Calculated properties

[HSE03] cubic BAs in F-43m: theoretical band gap = 1.69 eV; vs expt.: band gap 1.82 eV (cubic (zinc blende), single crystal, 300 K, UV-visible absorption)